Computed values

- dinickel boride (Ni2B) (I4/mcm): PBEsol volume per atom 8.5 Å³/atom; vs measured: volume = 8.82 Å³/atom (diffraction)
- Ga2NAs (P3m1): r2SCAN volume per atom 16.7 Å³/atom
- InAlGa2O6 (R3): r2SCAN volume per atom 10.1 Å³/atom
- GeSn3O8 (P2/m): SevenNet-l3i5+D3(BJ) (machine-learned potential) volume per atom 11.7 Å³/atom
- antifluorite sodium monoxide: PBEsol volume per atom 14.1 Å³/atom; vs measured: volume = 14.25 Å³/atom (diffraction)
- Zn2SeS (P3m1): Stillinger-Weber (force field) volume per atom 21.3 Å³/atom
- GaBP2 (R3m): PBEsol volume per atom 15.6 Å³/atom
- α-caesium tin iodide: r2SCAN volume per atom 48.7 Å³/atom; vs measured: CsSnI3 (Pnma): volume = 43.59 Å³/atom (300 K, diffraction)
- hexagonal zirconium(II) oxide: MACE-MPA-0 (machine-learned potential) volume per atom 13.1 Å³/atom; vs measured: ZrO (Fm-3m): volume = 12.33 Å³/atom (diffraction)
- calcium diantimonide (CaSb2) (P2_1/m): PET-OMat-S (machine-learned potential) volume per atom 29.1 Å³/atom
- Cd4Te3Se (P-43m): PBE volume per atom 35.1 Å³/atom
- CsRbPtCl6 (F-43m): MACE-MPA-0 (machine-learned potential) volume per atom 32.6 Å³/atom